First-principles data

According to RS-DDH+SOC, Mo2AgLaO8 (I-4) (at 10 GPa) has a calculated smallest valence-to-conduction band gap at the same k-point of 3.811 eV.
According to HSE06, InAlP2 (I-42d) (+3% biaxial strain in the (001) plane) has a calculated smallest valence-to-conduction band gap at the same k-point of 2.021 eV, an elastic strain energy of 14.09 meV atom⁻¹ and an average in-plane stress (tensile positive) of 3.198 GPa. Measurements on Al0.5In0.5P (alloy, F-43m) find a smallest direct gap of 2.69 eV (film, 5 K).